r²SCAN gives MnFeCoP (F-43m) a volume of 11 Å³/atom.
As measured, ZrTe (P-6m2) has a volume of 23.68 Å³/atom (diffraction). r²SCAN gives ZrTe (P-6m2) a volume of 24 Å³/atom.
HSE gives LiCd2AlS4 (I-42m) a volume of 23 Å³/atom.
r2SCAN+D4 predicts that trigonal SbPO3F4 (P3m1) has a volume of 13 Å³/atom.
r²SCAN predicts that cubic Ga4Cr (Im-3m) has a volume of 18 Å³/atom.
r2SCAN+rVV10 predicts that Li2SnSiS4 (Cm) has a volume of 20 Å³/atom.
r2SCAN+U gives tetragonal Fe3Ba3O7 (P4/mmm) a volume of 15 Å³/atom.
As measured, ZrAs2 (Pnma) has a volume of 18.87 Å³/atom (diffraction). r²SCAN predicts that orthorhombic ZrAs2 (Pnma) has a volume of 19 Å³/atom.